First-principles data

MnTe2S6 (C2/m, no. 12) | HSEsol | largest spin moment on one atom: 3.422 μB
Ba2NiF6, (0001) thin film, thickness ≈ 9 Å, indices referred to the ordered cell | HSE06 | largest spin moment on one atom: 1.774 μB
FeCo4Ni(11-20) slab (P3m1, no. 156), t_film = 4.9 Å | HSE06 (remark: doubtful: the run may have ended in a false, metastable or unconverged electronic or spin state) | largest spin moment on one atom: 3.339 μB
VSn3SSe7 (Cm, no. 8), 2D slab, 1 layer thick | HSE06+D3(BJ) | largest spin moment on one atom: 1.424 μB
NiCO5 (P1), neutral O interstitial, 35-atom cell | r²SCAN | largest spin moment on one atom: 1.526 μB
iron(III) oxide bromide (P2/c, no. 13) | r²SCAN+rVV10 | largest spin moment on one atom: 3.932 μB
Mg2CrCo3S8 (R-3m, no. 166) | LDA (remark: not the ground state) | largest spin moment on one atom: 2.743 μB
Sc5Cu5O13 (P1) | r²SCAN | largest spin moment on one atom: 0.595 μB
wolframite-type nickel(II) molybdate (P2/c, no. 13) | optB86b-vdW+U (remark: not the ground state) | largest spin moment on one atom: 1.754 μB; vs expt.: NiMoO4 (C2/m): ordered moment = 1.62 μB (for Ni, 1.5 K, neutron powder diffraction)
Na2AcYS4 (P2/m, no. 10), phosphorus replacing sulfur (P_S) (next to 2 Ac, 3 Na and 1 Y), 1 in every 16 substituted | r²SCAN (remark: doubtful: differences from other cells or methods may come from unequal k-meshes, smearings or other settings) | largest spin moment on one atom: 0.594 μB
copper(II) metasilicate (Pmma, no. 51) | LDA+U (remark: not the ground state) | largest spin moment on one atom: 0.702 μB
RuTlF6(11-20) slab (R-3m, no. 166), t_film = 7.7 Å | PBEsol | largest spin moment on one atom: 2.071 μB
BaFeN3 (C2/m, no. 12) | HSE06 | largest spin moment on one atom: 1.791 μB
Y2VO5 (C2/c) | r²SCAN+rVV10 | largest spin moment on one atom: 0.688 μB
Mg14CrGa (P-6m2, no. 187), neutral gallium self-interstitial (Ga_i), supercell size: 32 atoms | PBEsol (remark: doubtful: the result may have an error that comes from the set-up or the analysis) | largest spin moment on one atom: 3.823 μB
RbCo3O6(010) slab (C2/m, no. 12), t_film = 4.2 Å | r²SCAN | largest spin moment on one atom: 1.903 μB